Computed values

linear response in r2SCAN run on GaSc [Pm3̄m], spin-orbit: if heavy finished: electron-phonon coupling λ = 0.24
PBEsol run on BiHg₄Ra₈Sn₃ [Pm3̄m], (221) face finished: surface energy = 0.45 J/m2
Boltzmann equation in the hybrid HSE06 run on Au₅Na₃S₄ [Ccc2], temperature: 300 finished: mean lattice thermal conductivity at 300 K by the Boltzmann equation in HSE06 = 0.73 W/(m K), lattice thermal conductivity in its worst direction at 300 K by the Boltzmann equation in HSE06 = 0.51 W/(m K), ratio of the best direction's lattice thermal conductivity to the worst's at 300 K by the Boltzmann equation in HSE06 = 1.73, mean width of the phonons, as a share of their frequency, in HSE06 at 300 K = 4.2 %, share of the lattice thermal conductivity that is tunnelling between modes in HSE06 at 300 K = 22 %
r2SCAN run on InKSe₂ [Pbca] finished: volume = 32.7 Å³/atom [observed: InKSe2 (C2/c): volume 31.17 Å³/atom (diffraction)]
PBEsol run on AuPaSn [P6₃/mmc] (remark: the magnetic order is undecided) finished: largest atomic moment = 0.45 μB, magnetisation = 0.00 T, size of the spin polarisation at Fermi level = 0.00 %, lead of parallel spins over the best other order = -4 meV per magnetic atom
r2SCAN+rVV10 run on N₂O₉PdSi₄ [P1̄], (001) face finished: surface energy = 0.48 J/m2
HSE06 run on Co₂S₃Zn [I4̄m2] finished: calculated least direct gap = 3.04 eV
r2SCAN, for the best-conducting or the mean polarisation run on C15 Laves phase BaPd₂ finished: photon energy at which transitions between bands give an ε2 of 1 for the best-conducting or the mean polarisation = 0.31 eV
r2SCAN run on BaNiTe₂ [Cmcm] finished: formation energy = -0.97 eV/atom
r2SCAN+rVV10 run on Ba₂O₆SbSn [Fm3̄m] finished: shear modulus = 90 GPa, Young's modulus = 226 GPa
r2SCAN run on Bi₃KNi₂Zr₂ [P3̄m1] finished: density = 7.89 g/cm³, cohesive energy = 4.04 eV/atom, states at Fermi level = 0.317 per eV per atom
r2SCAN+U run on ZnCo2O4 [Fd-3m] finished: bulk modulus = 229 GPa